Computed values

Ga$_{2}$Al in I4/mmm
functional: GGA-PBE
volume: 17.9 Å³/atom

ordered In$_{0.25}$Ga$_{0.25}$Al$_{0.5}$P in Cm, -1.5% biaxial strain in the (001) plane
functional: PET-OMat-S (machine-learned potential)
volume: 21.8 Å³/atom

Zn4SiGe3N8 in P1
functional: GGA-PBE
volume: 12.0 Å³/atom

MgHgIn4S8 in F-43m, +4.5% biaxial strain in the (110) plane
functional: GGA-PBEsol
volume: 23.8 Å³/atom

Mo$_{4}$Cr$_{2}$CN$_{5}$ in P3m1, -2.4% biaxial strain in the (0001) plane
functional: SevenNet-0 (machine-learned potential)
volume: 9.5 Å³/atom

huntite-type YGa$_{3}$B$_{4}$O$_{12}$ in R32
functional: r2SCAN meta-GGA
volume: 9.7 Å³/atom

LaMnFeGe$_{2}$ in I$\bar{4}$m2, +3% uniaxial strain along [110]
functional: MACE-MPA-0 (machine-learned potential)
volume: 18.4 Å³/atom

BiNbTe4 in #11
functional: vdW-DF-C09
volume: 29.5 Å³/atom

scandium aluminate in R32, +1.5% biaxial strain in the (10-10) plane
functional: GGA-PBE
volume: 10.5 Å³/atom
lab value: unstrained ScAlO3 (Pnma): volume 9.30 Å³/atom (diffraction)

CaZn2O3 in C2
functional: rigid-ion Morse (force field)
volume: 13.5 Å³/atom

Fe$_{6}$CoPd in Amm2
functional: GGA-PBEsol
volume: 11.7 Å³/atom

TiNbN$_{2}$ in P$\bar{6}$m2, at 4 GPa
functional: GGA-PBEsol
volume: 9.8 Å³/atom

Mn$_{3}$CuAs$_{2}$ in Pnma
functional: GGA-PBE
volume: 13.7 Å³/atom

hafnium disulfide in P4$_{2}$/nmc
functional: PET-MAD-S 1.6 (machine-learned potential)
volume: 20.6 Å³/atom

ScNaZr$_{2}$O$_{6}$ in I$\bar{4}$2m
functional: GGA-PBEsol
volume: 12.5 Å³/atom

La2Si2O7 in Fd-3m, -1.6% uniaxial strain along [001]
functional: r²SCAN+rVV10
volume: 11.2 Å³/atom
lab value: unstrained La2Si2O7 (P-1): volume 13.17 Å³/atom (diffraction)

ordered MgS$_{0.25}$Te$_{0.75}$ in P$\bar{4}$m2, +0.75% biaxial strain in the (001) plane
functional: GGA-PBEsol
volume: 30.3 Å³/atom

Pb$_{2}$ZrSnO$_{6}$ in Amm2, +2% biaxial strain in the (001) plane
functional: GGA-PBEsol
volume: 14.4 Å³/atom

Ti$_{6}$CN$_{5}$ in P2/m
functional: r2SCAN meta-GGA
volume: 9.6 Å³/atom

Ta$_{3}$Ti$_{2}$C$_{5}$ in C2/m
functional: PET-OMat-S (machine-learned potential)
volume: 10.9 Å³/atom

Ta$_{4}$GeC$_{3}$ in P$\bar{4}$3m, +0.5% uniaxial strain along [001]
functional: DFT-LDA
volume: 15.6 Å³/atom

platinum monogermanide in F$\bar{4}$3m
functional: r2SCAN meta-GGA
volume: 21.5 Å³/atom
lab value: PtGe (Pnma): volume 16.14 Å³/atom (diffraction)

pre-perovskite lead titanate, +3.6% biaxial strain in the (001) plane
functional: GGA-PBEsol
volume: 15.3 Å³/atom
lab value: unstrained PbTiO3 (I4/m): volume 14.65 Å³/atom (293 K, diffraction)

WTi in Imma
functional: GGA-PBE
volume: 16.3 Å³/atom

ordered Hf$_{0.25}$Zr$_{0.25}$Ti$_{0.5}$N in Pmmm, -1.2% biaxial strain in the (100) plane
functional: GGA-PBEsol
volume: 10.4 Å³/atom

m-zirconia, -1.5% biaxial strain in the (010) plane
functional: PET-OMat-S (machine-learned potential)
volume: 11.8 Å³/atom
lab value: unstrained ZrO2 (P21/c): volume 11.73 Å³/atom (298 K, diffraction)

Sc$_{2}$RuBiO$_{6}$ in R3
functional: MACE-MPA-0 (machine-learned potential)
volume: 12.9 Å³/atom

MgIn in P-6m2
functional: GGA-PBE
volume: 24.4 Å³/atom
lab value: MgIn (P4/mmm): volume 23.03 Å³/atom (diffraction)

BN in P63/mmc
functional: rVV10
volume: 9.2 Å³/atom
lab value: volume 9.04 Å³/atom (diffraction)

ZrMoSi$_{4}$ in F222
functional: GGA-PBEsol
volume: 14.7 Å³/atom

W$_{2}$CGe in P6$_{3}$/mmc
functional: rSCAN
volume: 13.2 Å³/atom

aluminum arsenate in P3$_{2}$21
functional: rSCAN
volume: 13.7 Å³/atom
lab value: volume 13.63 Å³/atom (293 K, diffraction)